{"formula": "La2Se3 (lanthanum selenide)", "sg": "Pnma, No. 62", "xc": "r2SCAN+SOC", "ΔHf [eV/atom]": -2.35, "expt.": "La2Se3 (cubic, I-43d): formation enthalpy = -933 kJ/mol (298 K)"}
{"formula": "Ba5SSe4", "sg": "Immm", "xc": "rev-vdW-DF2", "remark": "doubtful: it includes the strain energy of another functional's geometry", "ΔHf [eV/atom]": -2.13}
{"formula": "CsScS2O8", "sg": "P-3m1, No. 164", "xc": "PBEsol", "ΔHf [eV/atom]": -2.18, "expt.": "CsScS2O8 (trigonal, anhydrous alum type, P321): formation enthalpy = -619.4 kcal/mol, or -2.238 eV/atom (298 K, solution calorimetry)"}
{"formula": "Ti3ZnC (titanium zinc carbide)", "sg": "Pm-3m, No. 221", "xc": "PBEsol", "computed energy band gap [eV]": 0.00}
{"formula": "Ga3BP4", "sg": "R3m, No. 160", "case": "under uniaxial strain of -1% in the [0001] direction", "xc": "r2SCAN+D3(BJ)-ATM", "computed energy band gap [eV]": 0.97}
{"formula": "SrPdPt3Ag", "sg": "R3m", "xc": "HSE06", "DOS within ~0.4 eV of EF [states/eV per atom]": 0.426, "Γ-point frequency of the computational cell's topmost phonon branch [cm⁻¹]": 234.8, "enthalpy of mixing ΔH_mix from the F-43m end members SrPd4Ag and SrPt4Ag [meV/atom]": 1.268}
{"formula": "CdI2-type GeI2", "case": "(0001) plane strained biaxially by +0.75%", "xc": "LDA", "volume per atom [A^3/atom]": 33.3, "expt.": "unstrained GeI2 (P-6m2): volume = 32.94 Å³/atom (diffraction)"}
{"formula": "AuAlSe2 (gold aluminum selenide)", "sg": "P42/m, No. 84", "case": "using the AgAlSe2 cell parameters", "xc": "r2SCAN", "average nearest-neighbor distance [Å]": 2.426, "⟨dNN⟩ (Au site, 2-fold coordination) [Å]": 2.437}
{"formula": "CuZn2AlS4", "sg": "I-42m", "xc": "PET-OMAD-S (machine-learned potential)", "ΔHf [eV/atom]": -0.83}
{"formula": "Zr2Ti2BiSb (zirconium titanium bismuth antimonide)", "sg": "I4mm, No. 107", "xc": "PBEsol", "remark": "without LO-TO splitting", "ω_max(Γ) [cm⁻¹]": 295}
{"formula": "Ge3Si2C", "sg": "I-4m2, No. 119", "case": "pressurized to 5 GPa", "xc": "r2SCAN", "volume per atom [A^3/atom]": 17.2}
{"formula": "Ru5Ni intermetallic", "sg": "P4/mmm, No. 123", "case": "using the Fe5Ni cell parameters", "xc": "PBEsol", "lowest zone-center optical phonon frequency (negative if imaginary) [cm⁻¹]": 123.5}
{"formula": "Mn3Ni2 intermetallic", "sg": "P4/mmm, No. 123", "xc": "PBEsol+DMFT", "maximum long-time d-shell magnetic moment in the paramagnetic phase [μ_B]": 3.519, "largest instantaneous d-shell moment m_inst [μ_B]": 3.678}
{"formula": "YPd intermetallic", "sg": "Cmcm, No. 63", "xc": "HSE06", "remark": "without LO-TO splitting", "ω_max(Γ) [cm⁻¹]": 167}
{"formula": "BaSr5SPo3Te2", "sg": "Cm, No. 8", "xc": "r2SCAN", "volume per atom [A^3/atom]": 38.1}
{"formula": "BaPb3Se4 (barium lead selenide)", "sg": "Cmmm, No. 65", "case": "using the SrPb3Se4 cell parameters", "xc": "HSE06", "computed energy band gap [eV]": 1.17}
{"formula": "ZnLuNO", "sg": "Pmma, No. 51", "xc": "r2SCAN", "lowest zone-center optical phonon frequency (negative if imaginary) [cm⁻¹]": -86.16, "mean electronic dielectric constant ε∞": 5.330, "polarization-averaged long-wavelength refractive index": 2.309}
{"formula": "Sn2GeSiO8", "sg": "Cmmm, No. 65", "xc": "LDA", "remark": "doubtful: it includes the strain energy of another functional's geometry", "ΔHf [eV/atom]": -2.21}
{"formula": "BeCuAgGeS4", "sg": "I-4, No. 82", "xc": "HSE06", "remark": "without LO-TO splitting", "ω_max(Γ) [cm⁻¹]": 548}
{"formula": "TaN (tantalum nitride)", "sg": "Pm-3m, No. 221", "xc": "AM05", "volume per atom [A^3/atom]": 12.4, "expt.": "TaN (P6/mmm): volume = 11.28 Å³/atom (diffraction)"}
{"formula": "MgCu2SiS4", "sg": "I-42m", "xc": "LDA", "Debye temperature from elastic constants [K]": 368.3}
{"formula": "LuTaO4 (lutetium tantalum oxide)", "sg": "Cmc21, No. 36", "xc": "r2SCAN", "volume per atom [A^3/atom]": 13.1, "expt.": "LuTaO4 (P2/c): volume = 11.92 Å³/atom (diffraction)"}
{"formula": "CsHgInI6", "sg": "P312", "xc": "LDA", "volume per atom [A^3/atom]": 45.6}
{"formula": "TiV5", "sg": "P-3m1", "xc": "PBEsol", "ν (Hill average)": 0.438, "polycrystalline P-wave velocity [km/s]": 5.780, "polycrystalline transverse sound velocity [km/s]": 1.917, "Debye temperature from elastic constants [K]": 272.9}
{"formula": "CaCdOSe", "sg": "P63mc, No. 186", "xc": "HSE06", "computed direct band gap [eV]": 2.095}
{"formula": "Cs2KZrOH5", "sg": "I4mm, No. 107", "xc": "PBEsol", "remark": "without LO-TO splitting", "ω_max(Γ) [cm⁻¹]": 1444}
{"formula": "α-AgAlO2", "xc": "r2SCAN", "remark": "without LO-TO splitting", "ω_max(Γ) [cm⁻¹]": 713, "expt.": "highest zone-centre phonon = 711 cm⁻¹ (3-layer polytype, powder, Raman)"}
{"formula": "ScGa2AlN4 (scandium gallium aluminum nitride)", "sg": "Cmmm, No. 65", "case": "(010) plane strained biaxially by +3%", "xc": "GW (G₀W₀@r2SCAN)", "computed energy band gap [eV]": 1.40}
{"formula": "La2Hf2O7 (lanthanum hafnium oxide)", "sg": "Fd-3m, No. 227", "case": "using the Lu2Hf2O7 cell parameters", "xc": "HSE06", "computed direct band gap [eV]": 5.904}
{"formula": "FrNa2AsS4", "sg": "I-42m, No. 121", "xc": "r2SCAN+D3(BJ)", "lowest zone-center optical phonon frequency (negative if imaginary) [cm⁻¹]": 39.89, "mean electronic dielectric constant ε∞": 3.626, "polarization-averaged long-wavelength refractive index": 1.904, "optical anisotropy Δn (ne − no)": 0.019}
{"formula": "Mg3Ni2Cu intermetallic", "sg": "Cmmm, No. 65", "xc": "WC", "remark": "doubtful", "DOS within ~0.2 eV of EF [states/eV per atom]": 0.441}
{"formula": "B4N2AsP", "sg": "Pm", "xc": "r2SCAN", "volume per atom [A^3/atom]": 9.1}